Simulation summary

DFT (PBEsol) run on cubic K2TeCl6 finished: volume = 28.4 Å³/atom; vs expt.: volume = 28.96 Å³/atom (diffraction)
DFT (PBEsol) run on TaMnFe (Amm2, No. 38), -2% uniaxial strain along [100] finished: volume = 12.4 Å³/atom
RPBE run on rock-salt PbSe (Fm-3m, No. 225) finished: bulk modulus = 42 GPa; vs expt.: bulk modulus = 47.9 GPa (rock salt, 298 K, high-pressure neutron powder diffraction)
MS2 run on FeNiSi2 (P21, No. 4), -3% biaxial strain in the (001) plane (remark: doubtful: the gap is so narrow that the bands may be crossed or inverted) finished: computed smallest direct gap = 0.171 eV
SevenNet-l3i5 (machine-learned potential) run on CrMoN2 (P-3m1, No. 164) finished: shear modulus (Hill average) = 117.1 GPa, Young's modulus (Hill average) = 308.1 GPa, elastic constant C11 = 385.3 GPa, elastic constant C12 = 197.0 GPa, elastic constant C13 = 179.6 GPa, elastic constant C33 = 675.0 GPa
PET-OMat-S (machine-learned potential) run on HgIn2Te4 (Aem2, No. 39) finished: energy relative to the I-4 order = 8.539 meV/atom
DFT (PBE) run on YSc2InN4 (R3m, No. 160), +0.75% biaxial strain in the (0001) plane finished: energy relative to the unstrained cell = 1.842 meV/atom, mean in-plane stress, positive in tension = 3.022 GPa
PBEsol0 run on MgSnO3 (Pm-3m) finished: computed band gap = 3.00 eV; vs expt.: MgSnO3 (phase not stated): optical gap = 3.38 eV (film, direct allowed, spray-deposited from 1:1 Mg:Sn solution, annealed at 500 C, Tauc plot)
PET-OMat-S (machine-learned potential) run on IrWO5 (Amm2, No. 38) finished: shear modulus (Hill average) = 85.67 GPa, Young's modulus (Hill average) = 223.7 GPa
PET-OMAD-S (machine-learned potential) run on Na4TiP2O9 (Cmme, No. 67), +2% uniaxial strain along [001], other dimensions held finished: energy relative to the unstrained cell = 1.491 meV/atom, uniaxial stress, positive in tension = 1.871 GPa
vdW-DF run on Au4Co2Pd3Sb3 (P3m1, No. 156) finished: net moment = 0.28 μB/atom
DFT (PBEsol) run on LiNbO3 (C2/m, No. 12), +1% uniaxial strain along [010], other dimensions held finished: hole mass (harmonic mean over directions) = 1.457 m_e, energy relative to the unstrained cell = 0.766 meV/atom, uniaxial stress, positive in tension = 2.038 GPa
r2SCAN+D3(BJ) run on InGa7Se8 (P3m1, No. 156) finished: hole mass (harmonic mean over directions) = 0.318 m_e
DFT-LDA run on HfVN2 (P-6m2) finished: energy of formation = -1.67 eV/atom
MACE-MPA-0 (machine-learned potential) run on Be5ZnO6 (Cm, No. 8) (remark: without LO-TO splitting) finished: top optical phonon = 893 cm-1
PET-OMAD-S+D3(BJ) (machine-learned potential) run on In4Se3S (P3m1, No. 156) finished: shear modulus (Hill average) = 17.10 GPa, Young's modulus (Hill average) = 44.26 GPa, elastic constant C11 = 67.51 GPa, elastic constant C12 = 26.91 GPa, elastic constant C13 = 18.46 GPa, elastic constant C33 = 60.98 GPa
DFT (PBEsol) run on Mg4TeO7 (F-43m, No. 216) finished: energy of formation = -2.10 eV/atom
DFT (PBE) run on Ba2TiMoO6 (Fm-3m, No. 225) finished: volume = 13.3 Å³/atom
DFT (PBE) run on TiNbSi4 (Amm2, No. 38), -3% biaxial strain in the (001) plane finished: longest distance from Si to its first shell of neighbours = 2.822 Å, strain normal to the (001) plane = 2.514 %
PET-MAD-S 1.6 (machine-learned potential) run on TaO2F (P4/mmm) (remark: without LO-TO splitting) finished: top optical phonon = 526 cm-1
PBE+D3(BJ) run on Cd2As3I (C2/c, No. 15), +4.5% biaxial strain in the (001) plane finished: computed band gap = 0.54 eV
DFT (PBEsol) run on GaSe, sheet, -2% biaxial strain in its plane finished: ionization energy = 5.96 eV
DFT (PBEsol) run on PbGeCSi (R3m, No. 160), at 4 GPa finished: volume = 17.1 Å³/atom
r2SCAN meta-GGA run on Lu2MnPtO6 (P21/c) finished: net moment = 0.00 μB/atom